LDA run on GeSi6 (R3m), +2% biaxial strain in the (0001) plane finished: atomic volume = 20.9 A^3/atom
EAM (force field) run on Pt2NiAg2Cu7 (Pmm2) finished: atomic volume = 12.9 A^3/atom
PBE run on niobium pentoxide (Pbam), +1.5% biaxial strain in the (010) plane finished: atomic volume = 18.2 A^3/atom [observed: unstrained Nb2O5 (C2/c): volume 11.91 Å³/atom (diffraction)]
LDA run on InGaCl2Br2 (C2/m), -2% biaxial strain in the (100) plane finished: atomic volume = 24.3 A^3/atom